First-principles data

With r2SCAN+rVV10, we obtain for K2La5In2Te6 [P-3m1] a volume of 35 Å^3/atom.

With r2SCAN+rVV10, we obtain for VO2F·H2O [P21] a volume of 9 Å^3/atom.

Calculations on Sr7Cu16ZnO24 [Pm] with r2SCAN+U yield a volume of 13 Å^3/atom.

With HSE06, we obtain for KNa11Rh6F36 [P321] a volume of 14 Å^3/atom.

With r2SCAN, we obtain for LaZr2Pt [P42/nbc] a volume of 24 Å^3/atom.

Calculations on InBrF2 [Cc] with r2SCAN+rVV10 yield a volume of 18 Å^3/atom.

Calculations on MnTiO4 [P4/m] with r2SCAN+U yield a volume of 12 Å^3/atom.

Calculations on VMn4Co14 [P-1] with r2SCAN yield a volume of 12 Å^3/atom.

With r2SCAN, we obtain for Ca4Pt7Ga6 [Im-3m] a volume of 18 Å^3/atom.

With HSE06, we obtain for Li2ZnZr2N4 [Pm] a volume of 11 Å^3/atom.

With r2SCAN, we obtain for GeSi6C7 [R3] a volume of 11 Å^3/atom.

With r2SCAN, we obtain for TiSiS [I4/mmm] a volume of 15 Å^3/atom.

Calculations on MgZn4O5 [Pna21] with HSE06 yield a volume of 12 Å^3/atom.

With HSE06, we obtain for vanadia [Pnnm] a volume of 16 Å^3/atom. Experimentally, V2O5 (Pmmn) has a volume of 12.80 Å³/atom (292 K, diffraction).

Calculations on Ca4Pt2Si [P4/mmm] with r2SCAN yield a volume of 25 Å^3/atom.

With r2SCAN+rVV10, we obtain for NaGa3Te5 [P213] a volume of 30 Å^3/atom. When NaGa3Te5 (R32) is measured, the volume is 30.28 Å³/atom (diffraction).